Computed values

SrCuCo2F8 (Cmmm), (010) surface, 3.6 Å film by HISS → theoretical band gap 2.32 eV
Ta4NbC5 (I4/m), (001) surface, 6.7 Å film by HSE06 hybrid DFT (remark: doubtful: it includes the strain energy of another functional's geometry) → surface energy 1.67 J/m²
TaRu2Pt (P4/mmm), neutral C interstitial, 32-atom cell by HSEsol → density of states within about 0.4 eV of the Fermi level 0.323 states/eV per atom
tetragonal CaCoPdGe2 (I-4m2, No. 119), V_Pd^{×}, cell size N_atoms = 25 by rVV10 → density of states within about 0.4 eV of the Fermi level 0.618 states/eV per atom, spin polarisation near the Fermi level -0.49 %, net spin moment of the cell 2.68 μB, largest spin moment on one atom 0.816 μB
tetragonal MgFe4Sn6 (I-42m, No. 121), (001)-oriented surface, slab thickness = 9.5 Å by GGA-PBEsol (remark: doubtful) → spin polarisation near the Fermi level -45.43 %
Sc3P2Bi (P63/mmc), neutral Sc vacancy (3-fold site), 36-atom cell, from the pure elements by r2SCAN meta-GGA → formation energy 3.67 eV
MgZnTe2 (Pna21), (010) surface, 13.3 Å film by r²SCAN+D3(BJ)-ATM → ionization energy 5.82 eV
orthorhombic Cu2GeS3 (Imm2, No. 44) by GGA-PBEsol → formation energy -0.37 eV per atom; vs measured: Cu2GeS3 (Cc): formation enthalpy -213.7 kJ/mol, or -0.3691 eV/atom (298 K, EMF with Cu4RbCl3I2 solid electrolyte)
tetragonal Ta4Mo5 (I4/mmm, No. 139) by EAM (force field) (remark: without LO-TO splitting) → highest zone-center phonon 226 cm⁻¹
Cu3PSe4 (Pmn21), Co substituting for Cu (site 2 of 2), 1 in 12 by r²SCAN+rVV10 → theoretical gap between filled and empty levels 0.196 eV
HfRu2Si2 (I4/mmm) by GGA-PBEsol → theoretical band gap 0.00 eV
trigonal Pt3Ni4Ge4 (P3m1, No. 156) by r2SCAN meta-GGA → lattice constant a 3.960 Å, lattice constant c 11.46 Å
tetragonal Fr2KCdF6 (I4/m, No. 87), Br_F (site 1 of 2), site fraction 1/18 by r2SCAN meta-GGA → substitution energy 2.34 eV
rhombohedral CaSnO3 (R-3, No. 148), Sc_Sn, site fraction 1/8 by HSE06 hybrid DFT → theoretical widest gap near the Fermi level 4.297 eV, theoretical gap between filled and empty levels 0.429 eV, net spin moment of the cell 1 μB, largest spin moment on one atom 0.210 μB; vs measured: undoped CaSnO3 (R-3): band gap 4.4 eV (powder, optical absorption)
AgSCO3F3 (R-3), sheet, 1 layer by HSE06+D3(BJ) → theoretical band gap 4.72 eV
Heusler DyAu2In, (110)-oriented surface, slab thickness = 4.9 Å by r2SCAN meta-GGA → spin polarisation near the Fermi level -55.31 %, largest spin moment on one atom 4.497 μB
WMoSSe3 (P21/m), sheet, 2 layers by r²SCAN+D3(BJ) → mean distance to the nearest neighbour 2.464 Å, height between the outermost atoms 9.785 Å, mean spacing of the layers 6.443 Å
monoclinic Ba4AsSe2Cl (P2/m, No. 10), Si_As, site fraction 1/4 by r2SCAN meta-GGA → lattice constant a 8.113 Å, lattice constant b 4.694 Å, lattice constant c 8.159 Å, mean distance from the doped site to its 6 nearest neighbours 3.319 Å, change in volume per atom 0.367 %
tetragonal Y4ScAg5 (P4/mmm, No. 123), (110)-oriented surface, slab thickness = 7.4 Å by r2SCAN meta-GGA → mean distance to the nearest neighbour 2.992 Å, distance between the film's outermost nuclei 5.133 Å, shortest distance between two atoms 2.808 Å
trigonal MgIr2Sn2 (P-3m1, No. 164) by PET-OMat-S (machine-learned potential) → elastic constant C44 50.90 GPa, Poisson's ratio (Hill average) 0.309, longitudinal speed of sound in a polycrystal 4.104 km/s, transverse speed of sound in a polycrystal 2.157 km/s, elastic Debye temperature 267.5 K
trigonal La3Rh9B2Ge (P-3m1, No. 164), V_La^{×} (site 2 of 2), cell size N_atoms = 30 by HSE12s → density of states within about 0.4 eV of the Fermi level 0.496 states/eV per atom
hexagonal CrPt3 (P63/mmc, No. 194) by GGA-PBEsol → formation energy -0.17 eV per atom
tetragonal ScV2 (I4/mmm, No. 139), (110)-oriented surface, slab thickness = 11.2 Å by MS-PBEl → density of states within about 0.2 eV of the Fermi level 1.132 states/eV per atom
trigonal TiNbNi2Zn2 (P-3m1, No. 164), (11-20)-oriented surface, slab thickness = 8.5 Å by r²SCAN+rVV10 → work function 4.87 eV
tetragonal Ti2Nb3N5 (I4/mmm, No. 139) by r2SCAN meta-GGA → formation energy -1.46 eV per atom
tetragonal Ca2Ir2In (P4/mbm, No. 127), (100)-oriented surface, slab thickness = 13.7 Å by HSE06 hybrid DFT → work function 2.84 eV
trigonal BaSrMgH6 (P3m1, No. 156) by DFT-LDA → volume 12.3 Å³ per atom
trigonal Ca6Mg6Pd11AuGa12 (P31m, No. 157) by r2SCAN meta-GGA → lattice constant a 7.591 Å, lattice constant c 13.79 Å
KGeF3 (P21/m), (100) surface, 13.5 Å film by r2SCAN meta-GGA → ionization energy 5.37 eV
orthorhombic Ca2SnO4 (Pbam, No. 55), W_Sn, site fraction 1/4 by r2SCAN meta-GGA (remark: doubtful) → lattice constant b 9.643 Å, lattice constant c 3.298 Å, mean distance from the doped site to its 6 nearest neighbours 2.051 Å
orthorhombic ZrMoO4 (Cmmm, No. 65) by PBEsol+DMFT → largest lasting moment of a d shell in the paramagnet 1.784 μB, largest instantaneous moment of a d shell 2.164 μB
tetragonal Ti6CBi2 (I4/mmm, No. 139), (101)-oriented surface, slab thickness = 19.4 Å by HSE06 hybrid DFT (remark: doubtful: it includes the strain energy of another functional's geometry) → surface energy 1.16 J/m²